rhombohedral Ti3NbC2N2 (space group No. 160) / PET-OMat-S (machine-learned potential) / volume per atom 10.3 Å3/atom
tetragonal Al7P5As2 (space group No. 119) / r2SCAN meta-GGA / volume per atom 21.1 Å3/atom
orthorhombic MnFe2Co2 (space group No. 42) / SevenNet-0 (machine-learned potential) (remark: doubtful: it relaxed to a cell whose proportions differ from the given one's by over 8%) / volume per atom 11.0 Å3/atom
Ni4Cu3Ag2 (space group Imm2) / PET-OMat-S (machine-learned potential) / volume per atom 12.6 Å3/atom
monoclinic AlBiO3 (space group No. 12) / PET-OMat-S+D3(BJ) (machine-learned potential) / volume per atom 12.1 Å3/atom
Y5ScIr3Pd3 (space group Imm2) / r2SCAN meta-GGA / volume per atom 20.0 Å3/atom
monoclinic GeCl3F3Si (space group No. 12) / r2SCAN+rVV10 / volume per atom 22.5 Å3/atom
orthorhombic In5BSb6 (space group No. 21) / PET-MAD-S 1.6 (machine-learned potential) / volume per atom 31.4 Å3/atom
rhombohedral Y2Ga2Se (space group No. 166), biaxially strained by +1.5% in the (0001) plane / PET-MAD-S 1.6 (machine-learned potential) / volume per atom 22.8 Å3/atom
cubic Rh4Ni3PtGe4 (space group No. 215), pressure: 9 GPa / PET-OMAD-S (machine-learned potential) / volume per atom 13.9 Å3/atom
V4HfSiN2 (space group P-6m2) / vdW-DF3-opt2 / volume per atom 12.1 Å3/atom
rhombohedral ordered Hf0.75Zr0.25Fe2 (space group No. 160) / DFT (PBEsol) / volume per atom 13.6 Å3/atom
Ba2HfGeO6 (space group P4/mmm) / optB86b-vdW / volume per atom 13.4 Å3/atom
hexagonal ScAuAl (space group No. 189) / HSE06 hybrid DFT / volume per atom 18.4 Å3/atom
monoclinic Ba2LaIrO6 (space group No. 12) / r2SCAN meta-GGA / volume per atom 15.8 Å3/atom
hexagonal RbScTe2 (space group No. 194) / SevenNet-0 (machine-learned potential) / volume per atom 35.1 Å3/atom
monoclinic Sr2Zn2As3 (space group No. 12), biaxially strained by -3.6% in the (001) plane / r2SCAN meta-GGA / volume per atom 22.9 Å3/atom [lab value: unstrained Sr2Zn2As3 (C2/m): volume = 23.86 Å³/atom (173 K, diffraction)]
orthorhombic ZrRuSi (space group No. 62) / MACE-MPA-0 (machine-learned potential) / volume per atom 16.5 Å3/atom [lab value: ZrRuSi (P-62m): volume = 15.78 Å³/atom (diffraction)]
orthorhombic Ga3Al4N3As4 (space group No. 44) / MACE-MPA-0 (machine-learned potential) (remark: doubtful: it relaxed to a cell whose proportions differ from the given one's by over 8%) / volume per atom 17.1 Å3/atom
Ta2TiMoSi4 (space group Pmm2), +1% uniaxial strain along [010] / SevenNet-l3i5 (machine-learned potential) / volume per atom 15.6 Å3/atom
triclinic C15H10O2 (space group No. 2) / HSE06+D3 / volume per atom 9.5 Å3/atom [lab value: volume = 9.78 Å³/atom (296 K, diffraction)]
HfNiGe (space group P4/nmm) / optB88-vdW / volume per atom 15.8 Å3/atom
tetragonal Sr2RhFeSn2 (space group No. 115) / SevenNet-0 (machine-learned potential) (remark: not the ground state) / volume per atom 25.9 Å3/atom
monoclinic Mg3Nb2O8 (space group No. 12) / DFT (PBEsol) / volume per atom 11.7 Å3/atom